Compound  Space group  experiment  Functional  Result
CeAsO4 (cerium(III) arsenate)  I41/a  -  MACE-MPA-0 (machine-learned potential)  C44 43.28 GPa; Poisson's ratio νH in the Hill approximation 0.336; longitudinal sound velocity vl (polycrystalline) 5.513 km s⁻¹; transverse acoustic velocity vT in polycrystalline form 2.738 km s⁻¹; θD^el 386.4 K
CsCl-type CaHg  Pm-3m  -  PBE+D3  C44 28.24 GPa; Poisson's ratio νH in the Hill approximation 0.256; longitudinal sound velocity vl (polycrystalline) 3.029 km s⁻¹; transverse acoustic velocity vT in polycrystalline form 1.735 km s⁻¹; θD^el 192.8 K
Ga3P2As  I-4m2  -  GFN1-xTB (tight binding)  C44 44.42 GPa; Poisson's ratio νH in the Hill approximation 0.271; Vickers hardness HV from an empirical formula 5.332 GPa; longitudinal sound velocity vl (polycrystalline) 5.189 km s⁻¹; transverse acoustic velocity vT in polycrystalline form 2.909 km s⁻¹; θD^el 339.2 K
Ti2CrN3  P-3m1  -  PET-OMat-S (machine-learned potential)  C44 147.1 GPa; Poisson's ratio νH in the Hill approximation 0.266; longitudinal sound velocity vl (polycrystalline) 8.565 km s⁻¹; transverse acoustic velocity vT in polycrystalline form 4.839 km s⁻¹; θD^el 761.4 K
Ta2CoNiSi2  R3m  -  PET-OMat-S (machine-learned potential)  C44 94.50 GPa; Poisson's ratio νH in the Hill approximation 0.296; longitudinal sound velocity vl (polycrystalline) 5.662 km s⁻¹; transverse acoustic velocity vT in polycrystalline form 3.045 km s⁻¹; θD^el 410.8 K
Mg2ZrGeO6  R3  -  SevenNet-l3i5 (machine-learned potential)  C44 67.32 GPa; Poisson's ratio νH in the Hill approximation 0.279; longitudinal sound velocity vl (polycrystalline) 7.181 km s⁻¹; transverse acoustic velocity vT in polycrystalline form 3.977 km s⁻¹; θD^el 593.8 K
Co2CuAl2  R-3m  -  PET-OMat-S (machine-learned potential)  C44 69.13 GPa; Poisson's ratio νH in the Hill approximation 0.315; longitudinal sound velocity vl (polycrystalline) 5.751 km s⁻¹; transverse acoustic velocity vT in polycrystalline form 2.991 km s⁻¹; θD^el 427.6 K
Al3PAs2  P3m1  -  PET-OMat-S (machine-learned potential)  C44 36.80 GPa; Poisson's ratio νH in the Hill approximation 0.257; Vickers hardness HV from an empirical formula 6.283 GPa; longitudinal sound velocity vl (polycrystalline) 6.302 km s⁻¹; transverse acoustic velocity vT in polycrystalline form 3.604 km s⁻¹; θD^el 421.6 K
Ti3V2N5  R-3m  -  PET-OMAD-S (machine-learned potential)  C44 194.2 GPa; Poisson's ratio νH in the Hill approximation 0.267; longitudinal sound velocity vl (polycrystalline) 8.989 km s⁻¹; transverse acoustic velocity vT in polycrystalline form 5.066 km s⁻¹; θD^el 808.3 K
Al4P3As  R3m  -  GFN1-xTB (tight binding)  C44 30.89 GPa
Cd6S3SeTe2  P3m1  -  PET-MAD-S 1.6 (machine-learned potential)  C44 12.60 GPa
Ca2TiVO6  P4/mmm  -  PET-OMat-S (machine-learned potential)  C44 84.00 GPa
MnCo3  P-6m2  -  MACE-MPA-0 (machine-learned potential)  C44 77.66 GPa; Poisson's ratio νH in the Hill approximation 0.287; longitudinal sound velocity vl (polycrystalline) 5.842 km s⁻¹; transverse acoustic velocity vT in polycrystalline form 3.193 km s⁻¹; θD^el 480.8 K
BaSrPb2O6  P4/mmm  -  SevenNet-l3i5 (machine-learned potential)  C44 45.04 GPa; Poisson's ratio νH in the Hill approximation 0.276; longitudinal sound velocity vl (polycrystalline) 4.906 km s⁻¹; transverse acoustic velocity vT in polycrystalline form 2.731 km s⁻¹; θD^el 358.0 K
NaCdSb  P4/nmm  NaCdSb (Pnma): longitudinal speed of sound = 2.84 km/s (at room temperature, by ultrasonic echoes), transverse speed of sound = 1.564 km/s (ceramic, measured speed of sound)  PET-OMAD-S (machine-learned potential)  C44 10.72 GPa; Poisson's ratio νH in the Hill approximation 0.314; longitudinal sound velocity vl (polycrystalline) 2.927 km s⁻¹; transverse acoustic velocity vT in polycrystalline form 1.523 km s⁻¹; θD^el 169.2 K
CdHgS2  P3m1  -  PET-OMat-S (machine-learned potential)  C44 14.32 GPa; Poisson's ratio νH in the Hill approximation 0.356; longitudinal sound velocity vl (polycrystalline) 3.526 km s⁻¹; transverse acoustic velocity vT in polycrystalline form 1.669 km s⁻¹; θD^el 187.3 K